At the HSE06@PBE level, Li4PCl [R-3m] (biaxially strained by -3% in the (0001) plane) shows a calculated minimum direct band gap of 1.416 eV. According to HSE06@PBE, YAlSe3 [P63/mmc] has a calculated minimum direct band gap of 0.981 eV. At the DFT-LDA level, zinc-blende CdS [F-43m] shows a calculated minimum direct band gap of 1.137 eV. Experimentally, CdS (F-43m) has a band gap of 2.5 eV. At the HSE level, ordered GeS0.25Se0.75 [Pm] (P = 6 GPa) shows a calculated minimum direct band gap of 1.238 eV. At the GGA-PBE level, a two-dimensional structure of MoSe2 (+1% in-plane uniaxial strain perpendicular to the shortest lattice vector) shows a calculated minimum direct band gap of 1.392 eV. According to r²SCAN, magnesite (MgCO3) [R-3c] has a calculated minimum direct band gap of 6.428 eV. At the HSE level, Pb3SnS4 [P4/mmm] shows a calculated minimum direct band gap of 0.209 eV. According to PW91, a two-dimensional structure of BiInSeTe2 has a calculated minimum direct band gap of 0.444 eV. At the GGA-PBEsol level, Ga2AlN3 [P3m1] (+2.4% uniaxial strain along [0001], other dimensions held) shows a calculated minimum direct band gap of 2.067 eV. When Ga2AlN3 (alloy, P63mc) is measured, the band gap is 4.09 eV (film, photoluminescence peak). At the HSE06@PBE level, Rb4Si2GeCS2 [Cm] (uniaxial strain ε = +1.6% along [100]) shows a calculated minimum direct band gap of 1.706 eV. At the GGA-PBE level, MgSiO3 [C2/m] (P = 6 GPa) shows a calculated minimum direct band gap of 5.000 eV. When MgSiO3 (enstatite, Pbca) at ambient pressure is measured, the band gap is 8.8 eV (300 K, normal-incidence specular reflectance). At the HSE06@PBE level, MgZnF4 [Cmmm] (-1.6% uniaxial strain along [010]) shows a calculated minimum direct band gap of 7.825 eV. According to HSE, Sr2PbHfO6 [Fm-3m] has a calculated minimum direct band gap of 4.159 eV. At the GW (G0W0@PBE) level, t-HfO2 (P = 10 GPa) shows a calculated minimum direct band gap of 6.411 eV. Measurements on HfO2 (monoclinic, P21/c) at ambient pressure find a smallest direct gap of 5.61 eV (powder, 300 K, diffuse reflectance). At the HSE level, Ga3AlPAs3 [Pm] shows a calculated minimum direct band gap of 1.943 eV. According to GGA-PBEsol, Li2GeWO6 [P4/m] has a calculated minimum direct band gap of 2.289 eV.